Calculated properties

| crystal | space group | case | method | remark | result | experiment |
|---|---|---|---|---|---|---|
| MgTiRh4Zn2 | P4/mmm | Al substituting for Zn (site 1 of 2), 1 in 8 | vdW-DF2 | - | DOS within ~0.4 eV of EF 0.371 states/eV per atom | - |
| BaZrO3 | #167 | - | HISS | - | computed energy gap 5.55 eV | BaZrO3 (Pm-3m): band gap 5.1 eV (powder, UV-vis diffuse reflectance) |
| Pt2PdNi5 | R3m | Co substituting for Ni (site 4 of 5), 20% Co | TM | - | DOS within ~0.4 eV of EF 1.163 states/eV per atom; spin polarisation in the vicinity of the Fermi level -63.02 %; net spin magnetisation per cell 5.399 μB; largest local magnetic moment (spin contribution) 1.890 μB | - |
| CuI3 | P-1 | neutral Cu vacancy, 32-atom cell, Cu-rich | DFT (LDA) | doubtful: it includes the strain energy of another functional's geometry | ΔEf 0.69 eV | - |
| YCuS2 | #19 | - | HISS | - | computed lowest direct band-gap energy E_dir 2.523 eV | - |
| TaPt3 | Pmmn | - | DFT-r2SCAN | - | unit-cell parameter a 4.584 angstrom; b 5.566 angstrom; length of lattice vector c 4.888 angstrom; ρ_calc 20.40 g/cm^3; average distance from each atom to its closest neighbor 2.776 angstrom; avg. distance from Ta to its 12 NNs 2.801 angstrom | a = 4.56, b = 5.538, c = 4.874 Å (diffraction, on the paper's own axes) |
| Sc2SbSe | #62 | (100) facet, 6.8 Å slab | DFT-PBEsol | - | DOS within ~0.2 eV of EF 0.827 states/eV per atom | - |
| W2TiMoTe8 | P-6m2 | neutral Te interstitial, 36-atom cell | rev-vdW-DF2 | doubtful: the cells may differ in a second way, such as a distortion that only some of them made, so their differences needn't come from the stated change | DOS within ~0.4 eV of EF 0.257 states/eV per atom | - |
| HfSnS2Te2 | Imma | Sb substituting for Te, 1 in 8 | rev-vdW-DF2 | - | DOS within ~0.4 eV of EF 0.368 states/eV per atom | - |
| MgPd2Cu | #225 | - | MACE-MPA-0 (machine-learned potential) | - | K0 116 GPa | - |
| SrMg2Zn2 | #139 | (100) facet, 8.8 Å slab | r2SCAN+rVV10 | - | DOS within ~0.2 eV of EF 0.680 states/eV per atom | - |
| orthorhombic CuSiO3 | Pmma, orthorhombic | B on the Cu site, 1 in 8 | rVV10 | not the ground state | computed widest band gap in the vicinity of the Fermi level 1.242 eV; computed ε(lowest unoccupied) − ε(highest occupied) 0.000 eV | undoped CuSiO3 (dehydrated dioptase, R-3): band gap 3.52 eV (powder, 300 K, UV-VIS reflectance) |
| ZrWGe | #62 | - | DFT-r2SCAN | - | volume 17.5 Å³/atom | - |
| GaAl3As2Sb2 | Cm | - | DFT-HSE06 | - | avg. distance from As to its 4 NNs 2.513 angstrom | - |
| CaPtPdIn | #216 | - | DFT-PBEsol | without LO-TO splitting | highest Γ-point phonon frequency 233 cm-1 | - |
| In7GaSe8 | #156 | - | HSE06+D3(BJ) | - | computed widest band gap in the vicinity of the Fermi level 1.104 eV; computed ε(lowest unoccupied) − ε(highest occupied) 1.104 eV | - |
| MnNi3 | #194 | point defect Cd_Mn, site fraction 1/6 | optB88-vdW | doubtful: it includes the strain energy of another functional's geometry | substitutional energy 1.03 eV | - |
| CdZn3Se3Te | #156 | (11-20) facet, 4.1 Å slab | HISS | - | computed energy gap 3.82 eV | - |
| ScCuAgAl3 | #194 | - | DFT-HSE06 | doubtful: it includes the strain energy of another functional's geometry | energy relative to the composition-weighted average of ScCu2Al3 and ScAg2Al3 in their P6/mmm forms 19.79 meV atom⁻¹ | - |
| Ti2W5 | #166 | - | DFT-HSE06 | - | DOS within ~0.4 eV of EF 0.672 states/eV per atom; arithmetic mean of the Voigt and Reuss shear moduli 91.35 GPa; isotropic Young's modulus in the Voigt–Reuss–Hill (VRH) scheme 245.0 GPa; stiffness matrix element C11 368.8 GPa; stiffness matrix element C12 212.2 GPa; stiffness matrix element C13 179.7 GPa | - |
| Mg3HfNi4 | #123 | (110) facet, 8.7 Å slab | DFT-HSE06 | - | E_vac − EF 3.90 eV | - |
| PdCu4Zn5 | #123 | (110) facet, 4.2 Å slab | r2SCAN+D3(BJ) | doubtful | DOS within ~0.2 eV of EF 0.369 states/eV per atom | - |
| Ge5Si7 | #115 | point defect Sn_Si (site 1 of 4), site fraction 1/28 | evGW@r2SCAN | - | computed widest band gap in the vicinity of the Fermi level 0.821 eV; computed ε(lowest unoccupied) − ε(highest occupied) 0.821 eV | - |
| RuCu2Al3 | #123 | - | PET-OMat-S (machine-learned potential) | - | stiffness matrix element C44 94.67 GPa; Hill-averaged Poisson ratio 0.278; longitudinal sound velocity vl (polycrystalline) 6.077 km/s; polycrystalline transverse sound velocity 3.371 km/s; Debye temperature ΘD from the average sound velocity 470.5 K | - |
| HgZnSeTe | #31 | (100) facet, 6.4 Å slab | DFT-HSE06 | - | CBM depth below vacuum 3.78 eV | - |
| Pt4Zn3Ga | #139 | (100) facet, 4.0 Å slab | PET-OMat-S (machine-learned potential) | - | surface energy γ 1.37 J m⁻² | - |
| In2TeS | #31 | (110) facet, 9.4 Å slab | AM05 | doubtful | computed energy gap 0.78 eV | - |
| HfZr3Pt4Al2Bi2 | #5 | - | DFT-PBEsol | - | volume 21.0 Å³/atom | - |
| TaNbRu5Co | #123 | neutral point defect Nb_Ta, supercell of 32 atoms | DFT (LDA) | - | DOS within ~0.4 eV of EF 1.132 states/eV per atom | - |
| SbAt3 | #148 | - | TASK | - | computed widest band gap in the vicinity of the Fermi level 2.241 eV; computed ε(lowest unoccupied) − ε(highest occupied) 2.241 eV | - |
| Al5PAsSb3 | #160 | point defect Zn_Al (next to 3 P and 1 Sb), site fraction 1/20 | rMS-RPBEl | doubtful: it includes the strain energy of another functional's geometry | substitutional energy 0.78 eV | - |
| Ga4NP2As | #8 | (010) facet, 3.7 Å slab | DFT-PBEsol | - | surface energy γ 0.56 J m⁻² | - |